First-principles data

We ran r²SCAN on AlMg2LiO4 (space group #69) and found that its volume is 8.6 Å³/atom.
When HfPbCl6 (space group #163) is calculated with r²SCAN+rVV10, the volume is 27.2 Å³/atom.
When PdMnO4 (space group #109) is calculated with r²SCAN, the volume is 9.9 Å³/atom.
When ZnNa2Si2O6 (space group #43) is calculated with r²SCAN, the volume is 12.8 Å³/atom. Experimentally, ZnNa2Si2O6 (Fdd2) has a volume of 12.87 Å³/atom (diffraction).
We ran r²SCAN on ThPO3F3 (space group #7) and found that its volume is 15.4 Å³/atom.
We ran r²SCAN on CdPb2F6 (space group #164) and found that its volume is 15.9 Å³/atom.
We ran r²SCAN+rVV10 on PbLi2S3 (space group #36) and found that its volume is 22.7 Å³/atom.
When W2K3Cl9 (space group #176) is calculated with HSEsol, the volume is 25.7 Å³/atom. In experiments on W2K3Cl9 (P63/m), the volume is 25.86 Å³/atom (diffraction).